DFT results

AlB2-type CaSi2 [P6/mmm], at 10 GPa by HSE06 -> computed band gap Eg 0.00 eV; vs experimental value: CaSi2 (Cc type, tetragonal) at ambient pressure: band gap 0 eV (a metal, no gap)
ZrAs2O6F2 [P-3m1] by SevenNet-0+D3(BJ) (machine-learned potential) -> cell volume per atom 15.7 A^3/atom
MgSc2Pd3 [P4/mmm] by HSE06 -> density of states within about 0.2 eV of the Fermi energy 0.469 states/eV per atom
Ti6Al2As [P-62m] by r2SCAN -> cell volume per atom 16.6 A^3/atom
SrMg [Pm-3m] by r2SCAN+D3(BJ)+SOC -> cell volume per atom 36.1 A^3/atom
beta-NaFeO2-type MgSiN2, +1.6% (001) biaxial strain, out-of-plane dimension fixed by PBEsol (remark: without LO-TO splitting) -> highest optical phonon frequency at Γ 925 1/cm; vs experimental value: unstrained MgSiN2 (wurtzite-derived orthorhombic, Pna21): highest zone-centre phonon 1026 cm⁻¹ (powder, Raman)
Sc3GaO [P63/mmc] by r2SCAN (remark: doubtful: the average over energy may be far from the value at the Fermi level itself, and can even change the other way) -> density of states within about 0.2 eV of the Fermi energy 1.003 states/eV per atom
GeF2 [P2_12_12_1] by BEEF-vdW (remark: doubtful: it relaxed to a cell whose proportions differ from the given one's by over 8%) -> cell volume per atom 18.8 A^3/atom; vs experimental value: volume 16.73 Å³/atom (diffraction)
Au2NiSn [P4/mmm] by MACE-MPA-0 (machine-learned potential) -> formation energy 0.00 eV/atom
GaAl2P2As [P3m1], -1% uniaxial strain along [11-20] by PET-OMAD-S (machine-learned potential) -> strain energy 0.771 meV atom⁻¹, uniaxial tensile stress (negative in compression) -1.146 GPa
ScNb2Mn3 [P4/mmm] by PBEsol -> cell volume per atom 14.3 A^3/atom
SrMg2Ag4 [I4/mmm] by PBEsol (remark: doubtful) -> density of states within about 0.2 eV of the Fermi energy 0.336 states/eV per atom
Ba2SrTeO6 [R-3] by r2SCANh -> computed band gap Eg 5.03 eV
Cr4Ru [I4/m], -2% biaxial strain in the (001) plane by revTPSS -> density of states within about 0.2 eV of the Fermi energy 1.115 states/eV per atom
CaRuPdIn [F-43m] by HISS+SOC -> softest optical mode frequency at q = 0 (negative if unstable) 135.2 1/cm
VGeP [I4mm] by PBEsol -> formation energy -0.45 eV/atom